First-principles data

DFT-r2SCAN gives CsNa2SrPd6B2 in P6/mmm a computed band gap of 0.00 eV.
DFT-r2SCAN predicts that trigonal RhPd5 in P-3m1, trigonal has a computed band gap of 0.00 eV.
DFT-HSE06 gives rhombohedral Ca3Cr2O8 in R-3c, rhombohedral a computed band gap of 2.19 eV.
DD-r²SCANH with spin-orbit coupling predicts that orthorhombic Zn2Al3Sb3Te2 in Cmc2_1, orthorhombic has a computed band gap of 1.90 eV.
DFT-r2SCAN gives MnFeSi2 in P21 a computed band gap of 0.00 eV.
DFT-r2SCAN predicts that rhombohedral Th3N4 in R-3m, rhombohedral has a computed band gap of 1.79 eV. In experiments on it, the band gap is 1.7 eV.
DFT-HSE06 predicts that orthorhombic LaReO4(CO3) in Pca2_1, orthorhombic has a computed band gap of 4.84 eV.
DFT-HSE06 predicts that trigonal CsY2AsS2 in P-3m1, trigonal has a computed band gap of 1.31 eV.